DFT results

Calculations on AlSb (aluminum antimonide) (R-3m) (external pressure of 2 GPa) with PET-OMAD-S (machine-learned potential) yield a cell volume per atom of 21.5 A^3/atom. Experiment gives AlSb (F-43m) at ambient pressure a volume of 28.86 Å³/atom (diffraction). Calculations on HfZrO4 (P-4m2) (+2.4% biaxial strain in the (001) plane) with HSE06@PBE yield a calculated band-gap energy of 5.81 eV. Calculations on PtRhNiAl<sub>3</sub> (P4mm) ([110] axis strained uniaxially by -1.2%) with BLYP yield a D(E) averaged from about 0.2 eV below to about 0.2 eV above E<sub>F</sub> of 0.338 states/eV per atom. Calculations on Li<sub>3</sub>VSSe<sub>3</sub> (R3m) with hybrid DFT (HSE06) yield a calculated band-gap energy of 2.64 eV. Calculations on Ni<sub>2</sub>Se (Cmcm) ([001] axis strained uniaxially by +2%) with rVV10 yield a cell volume per atom of 16.1 A^3/atom. With hybrid DFT (HSE06), we obtain for ordered Ga<sub>1.5</sub>Al<sub>0.5</sub>NSb (Pm) a D(E) averaged from about 0.2 eV below to about 0.2 eV above E<sub>F</sub> of 0.129 states/eV per atom. With hybrid DFT (HSE06), we obtain for BaLuTe<sub>2</sub>Cl (P4/mmm) a calculated band-gap energy of 1.48 eV. With MACE-MPA-0 (machine-learned potential), we obtain for CaZrO<sub>3</sub> (calcium zirconate) (R-3c) a cell volume per atom of 13.6 A^3/atom. In the lab, CaZrO3 (Pm-3m) shows a volume of 12.99 Å³/atom (diffraction). Calculations on Cu7Ni (Fm-3m) with PBEsol+DMFT yield a largest paramagnetic-state d-shell local moment at long times of 0.082 μ_B, a largest equal-time local magnetic moment of any d shell of 0.949 μ_B and a quasiparticle mass enhancement factor m*/m<sub>b</sub> of 1.164. With DFT (PBEsol), we obtain for La<sub>2</sub>Fe<sub>2</sub>O<sub>3</sub>S<sub>2</sub> (I4/mmm) (ferromagnetically ordered) an E<sub>form</sub> of -2.08 eV atom⁻¹. With hybrid DFT (HSE06), we obtain for Mg2RhAl3 (R-3m) a D(E) averaged from about 0.2 eV below to about 0.2 eV above E<sub>F</sub> of 0.272 states/eV per atom, a Voigt–Reuss–Hill shear modulus of 65.18 GPa, an E<sub>VRH</sub> of 160.2 GPa, an elastic stiffness c11 of 173.0 GPa, an elastic stiffness c12 of 48.00 GPa and an elastic stiffness c13 of 56.68 GPa. With DFT (r2SCAN), we obtain for Sr<sub>2</sub>HfNiO<sub>6</sub> (P4/mmm) (-0.75% (110) biaxial strain) a cell volume per atom of 12.4 A^3/atom. Calculations on Mg<sub>2</sub>MnAs<sub>2</sub>O<sub>8</sub> (P-1) with hybrid DFT (HSE06) yield a calculated band-gap energy of 3.15 eV. With HSE06+D3, we obtain for C<sub>6</sub>H<sub>4</sub>F<sub>4</sub>Br<sub>2</sub>N<sub>2</sub> (P-1) a calculated smallest valence-to-conduction band gap at the same k-point of 4.836 eV. Calculations on Co<sub>2</sub>TaSi<sub>2</sub> (I4/mmm) with SG4 yield a calculated band-gap energy of 0.00 eV. With DFT (r2SCAN), we obtain for ordered Hf<sub>0.5</sub>Ti<sub>0.5</sub>NiSi (R3m) (-1% (0001) biaxial strain) a harmonic mean of the directional hole effective masses of 0.806 mₑ, a strain energy of 3.395 meV/atom and a mean in-plane normal stress in the tension-positive convention of -3.481 GPa. Calculations on Ba4AsTe2Br (I4/mmm) with PET-OMAD-S+D3(BJ) (machine-learned potential) yield a bulk modulus of 32 GPa. Calculations on LiAgNaTaTe<sub>4</sub> (P222) with DFT (r2SCAN) yield a mass per unit volume of 4.281 g/cm^3, an average nearest-neighbor distance of 2.735 Å, a unit cell dimension a of 6.301 Å, a lattice parameter b of 6.731 Å, a c-axis length of 7.583 Å and an average distance from the Na site to its 4 nearest neighbors of 3.111 Å. With DFT (PBEsol), we obtain for Zr<sub>6</sub>IrSb<sub>2</sub> (P-62m) (+2.4% (0001) biaxial strain) a cell volume per atom of 21.8 A^3/atom. Calculations on YRu (P6<sub>3</sub>/mmc) with hybrid DFT (HSE06) yield a softest optical mode frequency at q = 0 (negative if unstable) of 77.05 cm^-1. Calculations on BaSrAl4S8 (C222) with DFT (r2SCAN) yield a calculated band-gap energy of 4.22 eV. With DFT (PBEsol), we obtain for AgAu<sub>3</sub>In (P-1) (remark: doubtful) a D(E) averaged from about 0.2 eV below to about 0.2 eV above E<sub>F</sub> of 0.287 states/eV per atom. Calculations on Ba2CuSi2O7 (P-421m) with DFT (r2SCAN) yield a total magnetic moment per atom of 0.08 μB/atom. Calculations on C<sub>10</sub>H<sub>4</sub>N<sub>2</sub>S<sub>2</sub> (P2<sub>1</sub>/c) with r2SCAN+D3(BJ) yield an effective mass of electrons of 2.46 mₑ. Calculations on Sc<sub>4</sub>Ag<sub>2</sub>AuAl (R-3m) with DFT (PBEsol) yield a softest optical mode frequency at q = 0 (negative if unstable) of 47.10 cm^-1. With PET-MAD-S 1.6 (machine-learned potential), we obtain for AgIn<sub>2</sub>BiSe<sub>2</sub> (I-4m2) a softest optical mode frequency at q = 0 (negative if unstable) of 26.84 cm^-1. With HSE06+D3, we obtain for CBr2Se4 (Pna21) a unit cell dimension a of 21.27 Å, a lattice parameter b of 4.429 Å, a c-axis length of 8.565 Å, a mass per unit volume of 4.014 g/cm^3, an average nearest-neighbor distance of 2.114 Å and a shortest center-to-vertex distance in the C coordination polyhedron of 1.828 Å. When it is measured, a = 21.169, b = 4.176, c = 8.496 Å (diffraction, on the paper's own axes). Calculations on SbIn<sub>3</sub>S<sub>4</sub>Te<sub>2</sub> (Cm) ([001] axis strained uniaxially by +1.6%) with hybrid DFT (HSE06) yield a cell volume per atom of 33.4 A^3/atom. With HSE12s, we obtain for a two-dimensional (2D) nanosheet of Ge<sub>2</sub>Bi<sub>2</sub>Te<sub>5</sub> a calculated band-gap energy of 1.20 eV. Calculations on LaLuH<sub>2</sub>O<sub>2</sub>S<sub>2</sub> (Pm) with LAK yield an effective mass of electrons of 1.87 mₑ. Calculations on SrHg<sub>3</sub>Ga (I4mm) with hybrid DFT (HSE06) yield a D(E) averaged from about 0.2 eV below to about 0.2 eV above E<sub>F</sub> of 0.360 states/eV per atom. With DFT (r2SCAN), we obtain for La<sub>2</sub>Ir<sub>5</sub>PtCd (Cm) (external pressure of 20 GPa) a cell volume per atom of 17.6 A^3/atom.